DFT results

AM05 gives TaFeP (space group Pnma) a density of states within about 0.4 eV of the Fermi level of 0.427 states/eV per atom.

DFT-r2SCAN gives MgScRuIrZn2 (space group P1) a density of states within about 0.4 eV of the Fermi level of 0.461 states/eV per atom and an energy of mixing from Mg2RuIrZn2 and Sc2RuIrZn2 in the Amm2 structure of -14.73 meV/atom.

MS1 gives WMoGe$_2$Si$_2$ (space group Amm2) a density of states within about 0.4 eV of the Fermi level of 0.163 states/eV per atom.

r2SCAN+D3(BJ)-ATM predicts that neutral N at an interstitial site (N$_\text{i}$) in TiAgAl$_2$ (space group I-4m2) (36-atom supercell) has a density of states within about 0.4 eV of the Fermi level of 0.693 states/eV per atom.

DFT-HSE06 gives an As substitutional on Se (AsSe) (site 7 of 8) in Ta$_2$WMoSe$_8$ (space group P1) (1/16 substitution) (remark: doubtful: the cells may differ in a second way, such as a distortion that only some of them made, so their differences needn't come from the stated change) a density of states within about 0.4 eV of the Fermi level of 0.287 states/eV per atom.

DFT-PBEsol gives the neutral Ni vacancy (VNi) in YNi$_6$Ge$_6$ (space group P-31m) (39-atom supercell) a density of states within about 0.4 eV of the Fermi level of 0.539 states/eV per atom.

In experiments on Fe3Ga (Fm-3m), the ordered moment is 2.18 μB (for Fe, 298 K, site D). r2SCAN+rVV10 predicts that D03 Fe3Ga (space group Fm-3m) has a density of states within about 0.4 eV of the Fermi level of 0.747 states/eV per atom, a spin polarisation near the Fermi level of -55.51 % and a largest spin moment on one atom of 2.722 μB.

DFT-r2SCAN gives an Au substitutional on Mg (AuMg) (14-fold site) in BaMg$_6$Al$_2$ (space group P4/mmm) (8.33% Au doping) a density of states within about 0.4 eV of the Fermi level of 0.420 states/eV per atom.

MN15-L gives LaPd7 (space group Fm-3m) a density of states within about 0.4 eV of the Fermi level of 0.933 states/eV per atom.

Measurements on GeCu2O4 (I41/amd) find an ordered moment of 0.89 μB (for Cu, roughly, at 2 K, by neutron diffraction, on a powder). DFT (LDA) gives GeCu$_2$O$_4$ (space group Fddd) (remark: not the ground state) a density of states within about 0.4 eV of the Fermi level of 0.498 states/eV per atom, a spin polarisation near the Fermi level of -0.11 % and a largest spin moment on one atom of 0.046 μB.

DFT-HSE06 gives the neutral Ti vacancy (VTi) (6-fold site) in Ti$_3$Si$_2$ (space group P4/mbm) (30-atom supercell) a density of states within about 0.4 eV of the Fermi level of 0.539 states/eV per atom.

v2-sregTM gives Zr$_2$AgZn$_6$ (space group P6/mmm) a density of states within about 0.4 eV of the Fermi level of 0.532 states/eV per atom.

r2SCAN+SOC gives a Cd substitutional on Ag (CdAg) in La$_2$RuAgC (space group P4/mmm) (1/6 substitution) a density of states within about 0.4 eV of the Fermi level of 0.493 states/eV per atom.

rMS-RPBEl predicts that a C substitutional on N (CN) (next to 3 Mo and 3 W) in TaW$_2$MoN$_4$ (space group P-6m2) (1/16 substitution) has a density of states within about 0.4 eV of the Fermi level of 0.294 states/eV per atom.

DFT-r2SCAN gives SrCa$_2$Zn$_2$Si$_2$ (space group R-3m) a density of states within about 0.4 eV of the Fermi level of 0.393 states/eV per atom.

DFT-PBEsol gives a P substitutional on S (PS) (site 2 of 3) in Cu$_3$AsS$_4$ (space group Pmn2$_1$) (1/16 substitution) a density of states within about 0.4 eV of the Fermi level of 0.281 states/eV per atom.

HSEsol predicts that a neutral Pd vacancy (11-fold site) in Pd5CuAs (space group P4/mmm) (28-atom cell) has a density of states within about 0.4 eV of the Fermi level of 0.353 states/eV per atom.

r2SCAN+SOC predicts that tetragonal molybdenum digermanide has a density of states within about 0.4 eV of the Fermi level of 0.201 states/eV per atom.

DFT-PBEsol gives ordered MnSi$_{0.75}$Ge$_{0.25}$ (space group R3) a density of states within about 0.4 eV of the Fermi level of 0.775 states/eV per atom, a spin polarisation near the Fermi level of -20.52 %, a largest spin moment on one atom of 1.066 μB and an energy of mixing from MnSi and MnGe in the P213 structure of 15.23 meV/atom.

HISS predicts that Ti2MnIr2NiAl2 (space group P-4m2) has a density of states within about 0.4 eV of the Fermi level of 0.221 states/eV per atom.

SG4 gives A15 Cr$_3$Ge a density of states within about 0.4 eV of the Fermi level of 0.764 states/eV per atom.

r2SCAN+SOC gives a S substitutional on P (SP) (next to 4 Nb, 4 P and 1 Ta) in TaNbSi$_2$P$_2$ (space group P4mm) (1/16 substitution) a density of states within about 0.4 eV of the Fermi level of 0.222 states/eV per atom.

DFT-HSE06 predicts that a neutral Al-on-Ag antisite (next to 4 Ag and 6 Al) in YAg5Al7 (space group C2) (26-atom cell) has a density of states within about 0.4 eV of the Fermi level of 0.230 states/eV per atom.

DFT-PBEsol predicts that YSc$_6$N$_7$ (space group Immm) has a density of states within about 0.4 eV of the Fermi level of 0.044 states/eV per atom, a shear modulus (Hill average) of 156.7 GPa, a Young's modulus (Hill average) of 374.6 GPa and a Poisson's ratio (Hill average) of 0.195.